{"compound": "spinel CuRh2S4", "space_group": "Fd-3m", "method": "rVV10", "formation energy [eV per atom]": -0.48}
{"compound": "CsGeB₃O₇", "space_group": "Pna2₁", "method": "r2SCAN meta-GGA", "formation energy [eV per atom]": -2.38}
{"compound": "FeV₂O₄", "space_group": "Fd-3m", "method": "DFT (PBE)", "formation energy [eV per atom]": -1.91}
{"compound": "Cs₂HgSn₃Se₈", "space_group": "P2₁2₁2₁", "method": "HSE06, corrected for spin-orbit coupling", "formation energy [eV per atom]": -0.70}
{"compound": "LaCuOSe", "space_group": "P4/nmm", "method": "vdW-DF-cx", "formation energy [eV per atom]": -2.09}
{"compound": "Zr₂Ga", "space_group": "I4/mcm", "method": "DFT (PBEsol)", "formation energy [eV per atom]": -0.51, "expt.": "formation enthalpy -160 kJ/mol (give or take 0.022, by direct synthesis calorimetry)"}
{"compound": "NaBa₂Cu₃S₅", "space_group": "C2/m", "method": "vdW-DF3-opt2", "formation energy [eV per atom]": -1.10}
{"compound": "zinc blende ZnS", "space_group": "F-43m", "method": "B3LYP", "formation energy [eV per atom]": -1.02, "expt.": "formation enthalpy -206 kJ/mol (zincblende, 298.15 K)"}
{"compound": "chromite (FeCr₂O₄)", "method": "r2SCANh", "formation energy [eV per atom]": -2.27, "expt.": "formation enthalpy -342 kcal/mol (spinel, 298 K)"}
{"compound": "Sr2CaWO6", "space_group": "P21/c", "method": "PBE+D3", "formation energy [eV per atom]": -2.90}
{"compound": "PbB₄O₇ (lead tetraborate)", "space_group": "Pmn2₁", "method": "vdW-DF2", "formation energy [eV per atom]": -2.40, "expt.": "formation enthalpy -2858 kJ/mol (298 K)"}
{"compound": "β-tungsten oxide (W₁₀O₂₉)", "method": "r2SCAN+rVV10", "formation energy [eV per atom]": -2.32, "expt.": "formation enthalpy -16200 kJ/mol for W20O58 (monoclinic)"}
{"compound": "zinc blende mercuric selenide", "space_group": "F-43m", "method": "r2SCAN+D4", "formation energy [eV per atom]": -0.25, "expt.": "formation enthalpy -57.011 kJ/mol, or -0.29544 eV/atom (α, 298 K)"}
{"compound": "Tm2ZnS4", "space_group": "Pnma", "method": "PBE0", "formation energy [eV per atom]": -1.94}
{"compound": "Ni₃Sn₄", "space_group": "C2/m", "method": "DFT-LDA", "formation energy [eV per atom]": -0.29, "expt.": "formation enthalpy -168 kJ/mol (298 K)"}
{"compound": "Ti3SiC2", "space_group": "P63/mmc", "method": "OFR2", "formation energy [eV per atom]": -0.95}
{"compound": "YNiAl", "space_group": "P-62m", "method": "DFT-LDA", "formation energy [eV per atom]": -0.63}
{"compound": "Cd4As2Br3", "space_group": "Pa-3", "method": "LAK", "formation energy [eV per atom]": -0.72}
{"compound": "PrPt2", "space_group": "Fd-3m", "method": "optB88-vdW", "formation energy [eV per atom]": -1.07}
{"compound": "rock-salt VO", "space_group": "Fm-3m", "method": "DFT (PBEsol)", "formation energy [eV per atom]": -1.65, "expt.": "formation enthalpy -432 kJ/mol (cubic)"}
{"compound": "lorandite (TlAsS₂)", "method": "r2SCAN meta-GGA", "formation energy [eV per atom]": -0.34}
{"compound": "CdCl2-type cobalt dichloride", "method": "r2SCAN+U+rVV10", "formation energy [eV per atom]": -1.06, "expt.": "formation enthalpy -1.08 eV/atom (298 K, assessed thermochemical data)"}
{"compound": "Hf₃Ge₂", "space_group": "P4/mbm", "method": "DFT (PBE)", "formation energy [eV per atom]": -0.69}
{"compound": "zircon-type yttrium orthovanadate", "method": "BLYP", "formation energy [eV per atom]": -3.21}